Simulation summary

HSE06 gives NaCl-type lithium hydride (r2SCAN-optimized structure) (remark: on the structure from r²SCAN) an electronic permittivity of 3.97. As measured, it has an electronic permittivity of 3.6 (table mostly at 300 K).

HSE06+D3 gives tetragonal bismuth oxyselenide (I4/mmm, #139) an electronic permittivity of 10.4. Experimentally, it has an electronic permittivity of 13.3 (single crystal, in the basal plane, infrared reflectivity fit).

PBE+D3 predicts that diamond cubic silicon (Fd-3m, #227) has an electronic permittivity of 12.9. Experiment gives it an electronic permittivity of 11.7 (cubic).

RPBE gives c-indium oxide an electronic permittivity of 5.06. As measured, it has an electronic permittivity of 4.5.

PBE+U predicts that cubic nickel oxide (Fm-3m, #225) has an electronic permittivity of 5.57. In experiments on it, the electronic permittivity is 5.7 (298 K).

revPBE+D3 predicts that ZnMoO4 (P-1) (remark: D3 may have made this false) has an electronic permittivity of 3.73.

PBEsol gives tetragonal lithium tetraborate (I4₁cd, #110) an electronic permittivity of 2.62.

r²SCAN gives monoclinic praseodymium calcium oxyborate (Cm, #8) an electronic permittivity of 3.05.

B3LYP predicts that columbite cobalt niobate has an electronic permittivity of 4.94.

r²SCAN0 predicts that monoclinic Ca₂AlTaO₆ (P2₁/c, #14) has an electronic permittivity of 3.65.

PBEsol predicts that orthorhombic barium zinc fluoride (Cmc2₁, #36) has an electronic permittivity of 2.57.

PBE+U gives Ba3Cr2O8 (R-3m) an electronic permittivity of 4.72.

PBE+D3 predicts that scheelite-type SrMoO4 (I41/a) has an electronic permittivity of 3.64.

revPBE predicts that cubic Cu₃CdTi₄O₁₂ (Im-3, #204) has an electronic permittivity of 10.5.

PBEsol predicts that NaCl-type strontium selenide has an electronic permittivity of 5.39. When it is measured, the electronic permittivity is 4.24.

PBE+D3 predicts that orthorhombic yttrium orthoaluminate (Pnma, #62) has an electronic permittivity of 4.12. As measured, it has an electronic permittivity of 3.677 (orthorhombic distorted perovskite (Pbnm), single crystal, along a, 300 K, spectroscopic ellipsometry).

r²SCAN+rVV10 with independent particles and r²SCAN+rVV10's gap gives rocksalt lithium iodide (geometry from r2SCAN plus rVV10 nonlocal correlation) an electronic permittivity of 4.19. Measurements on LiI (Fm-3m) find an electronic permittivity of 3.8 (tabulated).

HSE06+D3 gives B1 magnesium sulfide an electronic permittivity of 4.98. Experimentally, it has an electronic permittivity of 5.11 (rock-salt).

BLYP predicts that rocksalt strontium sulfide (Fm-3m, #225) has an electronic permittivity of 4.43. Experimentally, it has an electronic permittivity of 4.4 (rock-salt).

r²SCANh predicts that 1T-zirconium disulfide (P-3m1, #164) has an electronic permittivity of 6.89. Experimentally, it has an electronic permittivity of 9.23 (CdI2 type, in the basal plane, 298 K, infrared reflectance).

r²SCAN predicts that cubic strontium aluminum niobate (Fm-3m, #225) (at the r2SCAN+D4 geometry) has an electronic permittivity of 4.24.

r²SCAN+D3 predicts that rutile magnesium fluoride has an electronic permittivity of 1.95. Experimentally, it has an electronic permittivity of 1.91 (rutile).

r²SCAN+D3 predicts that rocksalt silver bromide (Fm-3m, #225) has an electronic permittivity of 5.31. As measured, it has an electronic permittivity of 4.62 (298 K).

r²SCAN+D3 gives α-tin monosulfide an electronic permittivity of 12.3. Experiment gives it an electronic permittivity of 14 (single crystal, along c, 300 K, oscillator fit to polarised far-infrared reflectivity).

PBEsol gives perovskite strontium germanate an electronic permittivity of 4.98.

PBE0 gives gadolinium orthoferrite (GdFeO₃) an electronic permittivity of 5.07.

HSE06+D3 gives wurtzite zinc oxide (P6₃mc, #186) an electronic permittivity of 3.72. When it is measured, the electronic permittivity is 3.7 (wurtzite, 298 K).

HSE06+D3 predicts that chalcopyrite zinc silicon arsenide has an electronic permittivity of 10.1. Measurements on ZnSiAs2 (I-42d) find an electronic permittivity of 10.308 (in the basal plane).

RPBE predicts that wolframite-type magnesium tungstate (P2/c, #13) has an electronic permittivity of 4.24.

HSE06+D3 gives monoclinic BeAlSiO₄(OH) (P2₁/c, #14) an electronic permittivity of 2.70.

B3LYP gives Sr(N3)2 (Fddd) an electronic permittivity of 2.70.

PBE gives stibnite antimony trisulfide (Pnma, #62) an electronic permittivity of 11.0. In the lab, it shows an electronic permittivity of 7.2 (orthorhombic, in the basal plane).